Simulation summary

Formula  Space group  System  Theory  Volume per atom [A^3/atom]  experimental value
Sc4PSe3  Pm-3m  -  DFT (PBEsol)  19.2  -
wolframite-type ScTaO4  -  -  PET-MAD-S 1.6 (machine-learned potential)  11.6  -
YbCu2Si2  I4/mmm  -  MACE-MPA-0 (machine-learned potential)  16.2  -
SrSnO3 (strontium tin oxide)  #63  -  MACE-MPA-0 (machine-learned potential)  13.8  SrSnO3 (Pnma): volume = 13.13 Å³/atom (diffraction)
Fe-Al compound Fe4Al3  #139  +3% axial strain in the [001] direction  DFT (PBEsol)  12.2  -
AlIn2Te2S2  #8  -  hybrid DFT (HSE06)  25.4  -
Ge3Si2C  P3m1  +0.5% biaxial strain in the (10-10) plane  GFN1-xTB (tight binding)  20.0  -
MgSn2HgSe4  P2/m  -  DFT (PBEsol)  24.1  -
Sc2BiSbSe2  #99  -  hybrid DFT (HSE06)  24.6  -
In4GaP4Sb  #44  6 GPa  DFT (PBEsol)  23.9  -
Ti-Ta-Nb-Al compound TiTaNbAl9  #42  -  DFT (LDA)  15.3  -
Ca3SnPb2Te6 (calcium tin lead telluride)  #12  -  DFT (PBEsol)  32.1  -